Simulation summary

crystal	symmetry	case	method	remark	calculated band-gap energy [eV]	measured
NbMnNi2	I4/mmm	spins parallel	GGA-PBEsol	-	0.0	-
Sc2CoAl	P4/mmm	-	HISS	-	0.0	-
GeGaSbSe	P3m1	-	BLYP+D3	doubtful: it relaxed to a cell whose proportions differ from the given one's by over 8%	0.4	-
In3Al2B3P8	P222	-	M08-HX	-	3.1	-
Y3TaCo8	R3m	-	optB88-vdW	-	0.0	-
Sr2Ge3Se8	C2/m	-	LDA	-	0.0	-
Cr2Ru3Sn	P4/mmm	on the lattice of Cr2Ru3Al	r²SCAN	-	0.0	-
B3 AlAs	-	-	HSE06@PBE	-	2.1	band gap = 2.23 eV (zincblende, 0 K)
BaPbAl4S8	P422	-	HSE	-	4.1	-
Nd2CuO4	I4/mmm	-	HSE	doubtful: the run may have ended in a false, metastable or unconverged electronic or spin state	0.0	-
Mg3Al2P4	C2/c	at 6 GPa	mTASK	-	2.5	-
chalcopyrite CuAlS2	-	-1% biaxial strain in the (001) plane	r²SCAN	-	2.4	unstrained CuAlS2 (I-42d): band gap = 3.46 eV
Gd2S3-type Y2O3	Pnma	at 7.5 GPa	HSE	-	4.2	Y2O3 (Ia-3) at ambient pressure: band gap = 5.8 eV
CdHg4Se3Te2	Cm	-	AM05	-	0.0	-
CH4N2Se	Pmc21	-	HSE06+D3	-	4.0	-
VAu4	C2/m	+2% biaxial strain in the (100) plane	HSE	-	0.0	-